Ti$_2$Cu$_3$ (C2/m, #12)
functional: HSEsol
DOS within ~0.2 eV of E$_F$: 0.395 states/eV per atom

mercury telluride (P4$_2$/mnm, #136), +1% biaxial strain parallel to (001)
functional: r²SCAN+rVV10
average volume per atom: 37.4 Å³/atom
measured: unstrained HgTe (F-43m): volume 33.50 Å³/atom (diffraction)

PdPtGeSi (Pmc2$_1$, #26)
functional: PBEsol+DMFT
maximum long-time d-shell magnetic moment in the paramagnetic phase: 0.000 μ_B
max. d-shell μ$_{inst}$: 0.776 μ_B
quasiparticle mass renormalization: 1.007

ZrCr$_5$Ga$_2$ (P$\bar{4}$m2, #115)
functional: PBEsol
average volume per atom: 13.1 Å³/atom

IrTiCu6 (P4/mmm)
functional: HSE06
calculated energy gap: 0.00 eV

BaPdGeSi₂ (I4mm)
functional: LDA
average volume per atom: 19.6 Å³/atom

Cs$_2$KMoBr$_6$ (Fm$\bar{3}$m, #225)
functional: HSE06
E$_f$: -1.55 eV/atom

MnP-type palladium monosilicide (Pnma, #62), -3.6% biaxial strain parallel to (100)
functional: r2SCAN
DOS within ~0.2 eV of E$_F$: 0.251 states/eV per atom
ΔE vs. the undeformed cell: 29.45 meV/atom
mean in-plane stress σ$_∥$ (positive = tensile): -9.051 GPa